{"formula": "Ga3PdSr2", "sg": "Pmm2", "xc": "DFT-PBEsol", "remark": "doubtful: it relaxed to a cell whose proportions differ from the given one's by over 8%", "intrinsic resistivity at 300 K [μΩ-cm]": 35.0}
{"formula": "BaPtSn", "sg": "P-6m2", "xc": "DFT (r2SCAN)", "theoretical E_g [eV]": 0.00}
{"formula": "AcRb2Se4Y", "sg": "P2/m", "xc": "SevenNet-l3i5 (machine-learned potential)", "remark": "without LO-TO splitting", "highest-frequency Γ mode without LO–TO splitting [1/cm]": 156}
{"formula": "Fe3Si", "sg": "Fm-3m", "case": "-1.6% uniaxial strain along [001]", "measured": "unstrained Fe3Si (Fm-3m): volume 11.34 Å³/atom (diffraction)", "xc": "DFT-PBEsol", "volume [Å^3/atom]": 10.5}
{"formula": "S4Se4Sn2WZr", "sg": "P-1", "xc": "DFT (r2SCAN)", "volume [Å^3/atom]": 25.1}
{"formula": "CuGaI4", "sg": "I-4", "case": "at 2 GPa", "measured": "CuGaI4 (I-4) at ambient pressure: volume 35.91 Å³/atom (diffraction)", "xc": "PBEsol+D3(BJ)", "volume [Å^3/atom]": 29.7}
{"formula": "CdMgO3Zn", "sg": "P21/m", "xc": "DFT-PBEsol", "lowest zone-center optical phonon frequency (negative if imaginary) [1/cm]": 92.53}
{"formula": "Sn3PbO6", "sg": "R3", "xc": "DFT (r2SCAN)", "volume [Å^3/atom]": 18.4}
{"formula": "AlAsB3N3", "sg": "Cm", "xc": "MACE-MPA-0 (machine-learned potential)", "remark": "without LO-TO splitting", "highest-frequency Γ mode without LO–TO splitting [1/cm]": 770}
{"formula": "Ga4Te3Se", "sg": "Pm", "case": "+1.5% shear strain between [100] and [010]", "xc": "PET-OMat-S+D3(BJ) (machine-learned potential)", "lowest zone-center optical phonon frequency (negative if imaginary) [1/cm]": 42.92}
{"formula": "InGaAlN3", "sg": "Cm", "xc": "DFT (r2SCAN)", "remark": "without LO-TO splitting", "highest-frequency Γ mode without LO–TO splitting [1/cm]": 709}
{"formula": "CaO4Se", "sg": "I41/a", "xc": "DFT-PBEsol", "G_VRH [GPa]": 40.86, "modulus of elasticity (Hill average) [GPa]": 105.7, "C11 [GPa]": 154.1, "C12 [GPa]": 68.90, "C13 [GPa]": 53.23, "C33 [GPa]": 119.3}
{"formula": "Ca2Se5W", "sg": "C2", "xc": "PET-OMAD-S (machine-learned potential)", "volume [Å^3/atom]": 28.9}
{"formula": "Mg2AgInSe4", "sg": "I-42m", "xc": "DFT-PBEsol", "Debye temperature from elastic constants [K]": 198.1}
{"formula": "ordered AgAlSe1.5Te0.5", "sg": "C2", "case": "-1% biaxial strain in the (001) plane", "xc": "DFT (LDA)", "theoretical E_g [eV]": 1.16}
{"formula": "D03 AlCu3", "case": "+2% uniaxial strain along [001]", "xc": "hybrid DFT (HSE06)", "volume [Å^3/atom]": 12.5}
{"formula": "HfMo2TaW4", "sg": "P-4m2", "xc": "DFT-PBEsol", "volume [Å^3/atom]": 16.2}
{"formula": "ordered Sc0.25In0.25Al0.5N", "sg": "P2/m", "case": "at 6 GPa", "xc": "hybrid DFT (HSE06)", "theoretical E_g^dir [eV]": 3.173}
{"formula": "ordered Hf0.5Ti0.5S2", "sg": "P2/m", "xc": "HSE06+D3", "volume [Å^3/atom]": 21.2}
{"formula": "CdMg2OS2", "sg": "Cm", "xc": "DFT (LDA)", "formation enthalpy [eV per atom]": -1.44}
{"formula": "HgCu4", "sg": "I4/m", "case": "+1% uniaxial strain along [110]", "xc": "DFT-PBEsol", "lowest zone-center optical phonon frequency (negative if imaginary) [1/cm]": 106.5}
{"formula": "Mo2NbSi6", "sg": "C222", "case": "-2% biaxial strain in the (001) plane", "xc": "DFT-PBEsol", "lowest zone-center optical phonon frequency (negative if imaginary) [1/cm]": 178.8}
{"formula": "ZrAgZn2", "sg": "Fm-3m", "xc": "PBEsol+SOC", "theoretical E_g [eV]": 0.00}
{"formula": "ordered AlP0.6As0.4", "sg": "R3m", "case": "+1.2% biaxial strain in the (0001) plane", "xc": "r2SCAN-L", "theoretical E_g^dir [eV]": 2.464}